Simulation summary

When the (100) facet of tetragonal RbLiSe (rubidium lithium selenide) (space group P4/nmm) (6.8 Å film) is calculated with LDA, the EA is 2.51 eV.

We ran MS2 on $\mathrm{Zr_{W}}$ in orthorhombic WMoGe$_2$Si$_2$ (space group Amm2) (1 in 6) (remark: doubtful: it includes the strain energy of another functional's geometry) and found that its ΔE$_{sub}$ is -0.25 eV.

We ran r²SCAN on $\mathrm{Al_{Pd}}$ in orthorhombic TaPd$_2$ intermetallic (space group Immm) (1 in 18) and found that its ΔE$_{sub}$ is -0.11 eV.

We ran rVV10 on cubic NpAl$_3$ intermetallic (space group Pm$\bar{3}$m) and found that its largest atomic spin magnetic moment is 3.517 μ_B. In the lab, it shows an ordered moment of 1.3 μB (polycrystal, for Np, neutron diffraction and 237Np Mössbauer spectroscopy).

When Hg substituting for Al (site 2 of 2) in Ga3Al4N7 (space group C2/m) (1 in 16) is calculated with HSE06, the calculated maximum bandgap in the neighbourhood of the Fermi energy is 1.995 eV, the calculated highest occupied to lowest unoccupied eigenvalue gap is 0.771 eV, the total spin moment m$_s$ of the cell is 1 μ_B and the largest atomic spin magnetic moment is 0.196 μ_B.

When a tetragonal BeZnGe$_2$As$_4$(100) slab (space group I$\bar{4}$) (11.0 Å film) is calculated with r²SCAN, the EA is 4.34 eV.

We ran PET-OMAD-S (machine-learned potential) on vanadium on the Zr site (12-fold site) in tetragonal Zr$_5$Te$_4$ (zirconium telluride) (space group I4/m) (1 in 15) and found that its ΔE$_{sub}$ is 1.27 eV.

We ran PBEsol+DMFT on tetragonal CuMn$_2$S$_4$ (copper manganese sulfide) (space group I4$_1$/amd) and found that its max. long-lived d moment (PM state) is 3.337 μ_B and its instantaneous d-shell moment (maximum over sites) is 3.559 μ_B.

When MnFeNi2 (space group R3m) is calculated with r²SCAN (remark: doubtful), the frequency of the lowest Γ-point optical mode (negative values denote imaginary frequencies) is 96.50 cm^-1.

When Mg4NiCu (space group P4/mcc) is calculated with TM, the electronic DOS in a window of about ±0.4 eV centered on the Fermi energy is 0.401 states/eV per atom.

When $\mathrm{Al_{Ga}}$ (site 2 of 3) in tetragonal Y$_2$IrPd$_3$Ga$_4$ intermetallic (space group P$\bar{4}$m2) (1 in 12) is calculated with r²SCAN, the electronic DOS in a window of about ±0.4 eV centered on the Fermi energy is 0.518 states/eV per atom.

When BaCu3O4 (space group Pm-3n) is calculated with PBEsol, the enthalpy of formation is -0.98 eV per atom.

We ran r²SCAN on the (001) facet of tetragonal SrYSb (strontium yttrium antimonide) (space group I4/mmm) (8.6 Å film) and found that its surface energy γ is 0.40 J m-2.

When a neutral W vacancy in WFePd6 (space group P4/mmm) (32-atom cell) is calculated with vdW-DF2, the electronic DOS in a window of about ±0.4 eV centered on the Fermi energy is 0.881 states/eV per atom, the spin polarization P close to the Fermi level is -39.25 %, the total spin moment m$_s$ of the cell is 16.97 μ_B and the largest atomic spin magnetic moment is 3.211 μ_B.

We ran PBEsol on the (001) surface of RbNaCdO2 (space group C2/c) (4.8 Å film) and found that its surface energy γ is 0.40 J m-2.

We ran rVV10 on a sheet of SnZnSSe (space group P3m1) (3 layers) (remark: doubtful) and found that its VBM depth below vacuum is 5.14 eV.

When C40 TiSi$_2$ (space group P6$_2$22) is calculated with r²SCAN, the atomic volume is 14.0 Å³ per atom. As measured, TiSi2 (Fddd) has a volume of 14.14 Å³/atom (diffraction).

We ran HISS on triclinic Mg$_5$Pt$_3$ intermetallic (space group P$\bar{1}$) and found that its electronic DOS in a window of about ±0.4 eV centered on the Fermi energy is 0.284 states/eV per atom.

We ran HSE06 on $\mathrm{Ti_{W}}$ in cubic NbWMo$_2$ intermetallic (space group F$\bar{4}$3m) (1 in 8) and found that its ΔE$_{sub}$ is -0.06 eV.

When tetragonal Cd$_5$STe$_4$ (space group I$\bar{4}$m2) is calculated with HSE06, the atomic volume is 33.2 Å³ per atom.

We ran r²SCAN on Cd substituting for Zn in Mg5AgZn2 (space group I4/mcm) (25% Cd) (remark: doubtful: the k-mesh, or the interpolation on it, may be too coarse) and found that its a-axis lattice constant is 7.146 Å and its unit-cell parameter c is 12.43 Å.

When the (10-10) surface of Y3NiAl3Ge2 (space group P-62m) (17.9 Å film) is calculated with HSE06, the electronic DOS in a window of about ±0.2 eV centered on the Fermi energy is 0.335 states/eV per atom.

When the (101) surface of Y3ScAg2 (space group P4/mmm) (13.6 Å film) is calculated with rMS-RPBEl (remark: doubtful: it includes the strain energy of another functional's geometry), the surface energy γ is 1.10 J m-2.

When trigonal BaZn$_2$Bi$_2$ intermetallic (space group P$\bar{3}$m1) is calculated with PBEsol, the frequency of the lowest Γ-point optical mode (negative values denote imaginary frequencies) is 25.39 cm^-1.

We ran LDA on $\mathrm{In_{Te}}$ in α-TeO$_2$ (1 in 8) and found that its calculated maximum bandgap in the neighbourhood of the Fermi energy is 2.483 eV and its calculated highest occupied to lowest unoccupied eigenvalue gap is 0.000 eV. When undoped TeO2 (α, P41212) is measured, the optical gap is 3.75 eV.

When $\mathrm{Hg_{Ga}}$ (site 2 of 3) in monoclinic ScFe$_6$Ga$_6$ intermetallic (space group C2/m) (1 in 12) is calculated with r²SCAN, the ΔE$_{sub}$ is 1.45 eV.

We ran r²SCAN on the (110) facet of orthorhombic Fe$_4$PtNi intermetallic (space group Pmmm) (4.2 Å film) (remark: doubtful) and found that its electronic DOS in a window of about ±0.2 eV centered on the Fermi energy is 0.789 states/eV per atom, its spin polarization P close to the Fermi level is -54.01 % and its largest atomic spin magnetic moment is 3.198 μ_B.

When the (001) facet of tetragonal Sc$_2$MoO$_6$ (scandium molybdenum oxide) (space group P4$_2$/mnm) (9.3 Å film) is calculated with HISS, the VBM depth below vacuum is 5.93 eV.

We ran r²SCAN on Ta2CrWN2 (space group P4mm) and found that its K$_0$ is 331 GPa.

We ran PBEsol on hexagonal LaScNiP$_2$ (lanthanum scandium nickel phosphide) (space group P6$_3$mc) and found that its frequency of the lowest Γ-point optical mode (negative values denote imaginary frequencies) is 81.13 cm^-1.

When $\mathrm{V_{Hf}}^{0}$ in orthorhombic HfRhSi (hafnium rhodium silicide) (space group Pnma) (24-atom cell) is calculated with rSCAN, the electronic DOS in a window of about ±0.4 eV centered on the Fermi energy is 0.557 states/eV per atom.

When cubic TiV$_3$N$_4$ (titanium vanadium nitride) (space group Pm$\bar{3}$m) is calculated with PBEsol, the K$_0$ is 332 GPa.